Computed values

| Crystal | Space group | Case | Method | Remark | Result | experiment |
|---|---|---|---|---|---|---|
| orthorhombic NbCrCo | Imma | under an applied pressure of 12 GPa | HSE | without LO-TO splitting | top zone-centre optical mode 358 cm-1 | - |
| Li3SbSe4 | I-42m | - | PET-OMAD-S (machine-learned potential) | - | lowest Γ-point phonon frequency excluding acoustic modes (imaginary reported as negative) 47.76 cm-1 | - |
| BiAlF6 | R-3 | - | PET-MAD-S 1.6 (machine-learned potential) | doubtful: it relaxed to a cell whose proportions differ from the given one's by over 8% | E_form -3.21 eV atom⁻¹ | - |
| cubic Sn₃Ge₅ | P-43m | - | HSE | - | E_form 0.05 eV atom⁻¹ | - |
| L12 AuCu₃ | - | - | SCAN | - | V/N 12.7 Å³/atom | volume 13.08 Å³/atom (diffraction) |
| orthorhombic Zn₃STe₂ | C222 | - | r²SCAN | - | conduction-band effective mass 0.11 m0 | - |
| tetragonal Hg₂SnSiBi₄ | I-4 | - | GGA-PBEsol | - | V/N 35.5 Å³/atom | - |
| trigonal InAlPAs | P3m1 | shear strain of +3% between the [1-100] and [0001] directions | TASK | - | calculated lowest direct bandgap 1.996 eV | - |
| trigonal Sc₃InY₂N₆ | P3m1 | - | evGW0@PBEsol | - | calculated lowest direct bandgap 1.886 eV | - |
| Ga2Te3 | I41md | -0.75% biaxial strain in the (001) plane | r²SCAN | - | static εr 9.3 | - |
| rhombohedral zinc silicon nitride | R3m | - | rev-vdW-DF2 | - | C13 87.29 GPa; C33 353.6 GPa; C44 75.56 GPa; Poisson's ratio νH in the Hill approximation 0.277; polycrystalline longitudinal sound velocity 7.910 km/s; aggregate shear-wave velocity VS 4.392 km/s | - |
| tetragonal Mg₂CdZnO₄ | I-42m | - | MACE-MPA-0+D3(BJ) (machine-learned potential) | - | E_form -2.09 eV atom⁻¹ | - |
| chalcopyrite AgAlS2 | I-42d | -2% uniaxial strain along [001] | r²SCAN | - | lowest Γ-point phonon frequency excluding acoustic modes (imaginary reported as negative) 36.07 cm-1; average high-frequency dielectric constant 5.273; polarization-averaged long-wavelength refractive index 2.296; birefringence (ne − no) -0.093 | unstrained AgAlS2 (chalcopyrite, I-42d): refractive index 2.3 |
| tetragonal GeSi₃ | P-4m2 | under an applied pressure of 1.5 GPa | GGA-PBEsol | doubtful | mean phonon thermal conductivity κph at a temperature of 300 K 65.23 W/m-K; lattice thermal conductivity perpendicular to the c axis at room temperature 70.59 W/m-K; c-axis component of the lattice thermal conductivity tensor at room temperature 54.50 W/m-K; mean phonon thermal conductivity κph at room temperature, excluding phonon-isotope scattering 72.23 W/m-K | Si0.75Ge0.25 (alloy, amorphous): thermal conductivity 0.76 W/(m K) (298 K, cross-plane, sputtered film), thermal conductivity 0.76 W/(m K) (film, differential 3-omega) |
| hexagonal Zr₂Se | P6₃/mmc | - | LDA | - | V/N 20.8 Å³/atom | Zr2Se (Pnnm): volume 19.91 Å³/atom (diffraction) |
| hexagonal TaNiSb | P6₃/mmc | - | PBEsol+DMFT | - | largest screened d-shell local moment in the paramagnetic phase 0.053 Bohr magnetons; largest instantaneous d-shell moment m_inst 0.968 Bohr magnetons; mass enhancement m*/m 1.104 | - |
| orthorhombic Mo₃W₅ | Cmmm | keeping the Ta₃W₅ lattice | GGA-PBEsol | - | calculated E_gap 0.00 eV | - |
| tetragonal Sc₂InAlN₄ | P4mm | - | GGA-PBEsol | - | V/N 10.9 Å³/atom | - |
| tetragonal YMo₅ | P4/mmm | - | GGA-PBEsol | - | phonon-limited in-plane resistivity ρab at room temperature 11.41 μΩ-cm; phonon-limited electrical resistivity ρc at room temperature 27.25 μΩ-cm; λe-ph 0.424; electron MFP at room temperature 7.024 nm | - |
| orthorhombic In₃AlP₂ | Ibam | - | r²SCAN+SOC | - | V/N 23.8 Å³/atom | - |
| MnCo2Ge | Fm-3m | -1.5% biaxial strain in the (001) plane | HSE | - | lowest Γ-point phonon frequency excluding acoustic modes (imaginary reported as negative) 214.8 cm-1 | - |
| orthorhombic Zr₂Nb | Cmcm | - | PET-OMAD-S (machine-learned potential) | doubtful | V/N 20.4 Å³/atom | - |
| tetragonal Mg₂PbGeP₄ | I-4 | - | BLYP | - | E_form -0.33 eV atom⁻¹ | - |
| rhombohedral barium orthovanadate | R-3m | under an applied pressure of 12 GPa | r²SCAN | - | V/N 14.1 Å³/atom | Ba3V2O8 (R-3m) at ambient pressure: volume 15.79 Å³/atom (diffraction) |
| rhombohedral CaLa₂ZrO₆ | R3 | - | HSE | - | E_form -3.53 eV atom⁻¹ | - |
| chalcopyrite zinc germanium phosphide | - | biaxial ε∥ = -1%, (001) plane | r²SCAN | - | lowest Γ-point phonon frequency excluding acoustic modes (imaginary reported as negative) 101.2 cm-1; average high-frequency dielectric constant 10.55; polarization-averaged long-wavelength refractive index 3.248 | unstrained ZnGeP2 (chalcopyrite, I-42d): electronic permittivity 10.07, refractive index 3.1 (mid-infrared) |
| Mo3SSe4Te | Cm | -3.6% biaxial strain in the (100) plane | r²SCAN+D3(BJ) | - | average in-plane stress (tensile positive) -5.297 GPa | - |
| tetragonal Pt₂AgAu₅ | I4/mmm | - | GGA-PBEsol | - | V/N 16.4 Å³/atom | - |
| orthorhombic Mg₂Zn₂S₃Te | Amm2 | under uniaxial strain of -3.6% in the [010] direction, other dimensions fixed | GGA-PBEsol | doubtful | average high-frequency dielectric constant 5.760; polarization-averaged long-wavelength refractive index 2.400 | - |
| scheelite zirconium germanate | - | biaxial ε∥ = -0.75%, (001) plane | PET-MAD-S 1.6 (machine-learned potential) | without LO-TO splitting | top zone-centre optical mode 798 cm-1 | unstrained ZrGeO4 (I41/a): highest zone-centre phonon 802 cm⁻¹ (powder, Raman spectroscopy) |
| Ir4Pd2In5Ga | I4/mmm | - | SCAN | doubtful: it includes the strain energy of another functional's geometry | formation energy referenced to the P4/mmm phases of Ir₂PdGa₃ and Ir₂PdIn₃ 8.187 meV atom⁻¹ | - |
| orthorhombic HfNb₃C₄ | Cmmm | - | HSE | - | Debye temperature (elastic) 731.2 K | - |